| crystal | symmetry | case | measured | theory | remark | result |
|---|---|---|---|---|---|---|
| Zr-Ti-Mn-Co compound ZrTiMn2Co2 | No. 44 | (1+1) SL | - | BLYP | - | N(E) within ~0.4 eV of E_F 1.203 states/eV per atom; DOS spin polarization near E_F -5.03 %; max. atomic spin moment m_s 0.752 Bohr magnetons |
| HfNbMn2 | P4/mmm | - | - | PET-OMat-S (machine-learned potential) | - | second-order elastic constant C44 46.07 GPa; ω_max(Γ) of the simulation cell 256.0 cm-1; VRH Poisson's ratio 0.329; longitudinal acoustic velocity (polycrystalline average) 4.960 km/s; transverse sound velocity v_t of the polycrystalline aggregate 2.507 km/s; θ_D from the mean sound velocity 338.7 K |
| Nb-Ni-Pd compound NbNiPd | No. 47 | (1+1) SL | - | DFT-r2SCAN | - | E_form -0.30 eV per atom |
| Nb-Mn-Fe compound Nb4Mn3Fe | No. 47 | - | - | PBEsol+DMFT | - | largest paramagnetic-state d-shell local moment at long times 0.789 Bohr magnetons; largest instantaneous d-electron local moment 1.855 Bohr magnetons; effective mass enhancement 1.635 |
| L12 VRh3 | - | - | volume 13.55 Å³/atom (diffraction) | DFT-r2SCAN | - | atomic volume 13.5 A^3/atom |
| Co2AsTe2 | - | sheet, double layer, interlayer rotation 180°, Te–Te eclipsed across the interface | - | DFT (LDA) | - | work function φ 4.81 eV |
| Hf3Zr3CN | No. 143 | (1+1) SL | - | DFT-HSE06 | - | theoretical band-gap energy 0.00 eV |
| Ir2Co2SiGe | P4mm | 1 + 1 superlattice | - | DFT-r2SCAN | - | E_form -0.22 eV per atom |
| cerium copper silicide CeCuSi | No. 194 | - | - | DFT-PBEsol | - | N(E) within ~0.4 eV of E_F 2.767 states/eV per atom; DOS spin polarization near E_F 47.71 %; Voigt–Reuss–Hill shear modulus 52.38 GPa; E_Hill 132.9 GPa; second-order elastic constant C11 187.3 GPa; second-order elastic constant C12 53.08 GPa |
| W2IrRh | Pmma | 1 + 1 superlattice | - | DFT-r2SCAN | - | E_form -0.22 eV per atom |
| LiTlCl4 | C2/m | - | - | PET-OMat-S+D3(BJ) (machine-learned potential) | - | Voigt–Reuss–Hill shear modulus 9.95 GPa; E_Hill 25.31 GPa; VRH Poisson's ratio 0.271 |
| tin mercury selenide SnHgSe2 | - | sheet, untwisted bilayer, Se facing a hollow of the other layer | - | r2SCAN+D3(BJ) | doubtful | work function φ 4.23 eV |
| Nb6TeS | No. 200 | (1+1) SL | - | OFR2 | - | N(E) within ~0.4 eV of E_F 0.564 states/eV per atom |
| Cu2AuGaSe2S2 | No. 42 | (1+1) SL | - | DFT-HSE06 | doubtful: it includes the strain energy of another functional's geometry | E_form -0.27 eV per atom |
| copper nickel zinc germanide CuNiZn2Ge | No. 13 | (2+2) SL | - | DFT-HSE06 | - | E_form -0.15 eV per atom |
| In2AlGaN2As2 | No. 6 | (1+1) SL | - | PET-MAD-S 1.6 (machine-learned potential) | - | atomic volume 18.9 A^3/atom |